[r²SCAN] cubic MnZrF6, In-on-Zr substitution, on 1 of 4 sublattice sites: total magnetic moment per cell = 19 Bohr magnetons, largest local magnetic moment (spin contribution) = 4.591 Bohr magnetons
[PBE+D3(BJ)] boehmite (HAlO2) (Cmc2_1), 2D sheet, 2 ML: thickness excluding van der Waals radii = 11.28 Å, mean spacing of neighbouring layers = 5.964 Å
[r²SCAN] Ga2AlPSb2 (P3m1), neutral Al-on-Sb antisite defect (next to 1 Al and 3 Ga), 24-site supercell: density of states N(E) averaged over approximately E_F ± 0.4 eV = 0.184 states/eV per atom
[PET-MAD-S 1.6+D3(BJ) (machine-learned potential)] AlN: cell volume per atom = 10.3 A^3/atom [lab value: volume 10.43 Å³/atom (diffraction)]
[HSE] TiSiC2 (P3m1): calculated minimum direct energy gap = 1.672 eV
[GGA-PBEsol] La2Ti2O7 pyrochlore, neutral interstitial Li, relative to the pure elements, supercell of 44 atoms: defect formation energy = 0.28 eV
[GGA-PBEsol] CuSnF6 (P-1), Pb-on-Sn substitution, on 1 of 4 sublattice sites: total magnetic moment per cell = 4 Bohr magnetons, largest local magnetic moment (spin contribution) = 0.758 Bohr magnetons
[r²SCAN] Ta2Ga3 (P4/m), (100) slab, film 22.1 angstroms in thickness: density of states N(E) averaged over approximately E_F ± 0.2 eV = 0.448 states/eV per atom
[GGA-PBE] MnTe2, (001) slab, roughly 8 Å in thickness, outermost Mn sites occupied by Ti: net spin moment = 0.33 μB/atom
[r²SCAN+rVV10] TlAuP2 (R3m), neutral P-on-Tl antisite, 28-atom cell: density of states N(E) averaged over approximately E_F ± 0.4 eV = 0.472 states/eV per atom
[WC] YIn3As2Br6 (Fmmm): density of states N(E) averaged over approximately E_F ± 0.4 eV = 0.498 states/eV per atom
[RPBE] Li2TaNbO6 (R3) (remark: doubtful: it includes the strain energy of another functional's geometry): formation enthalpy = -2.50 eV/atom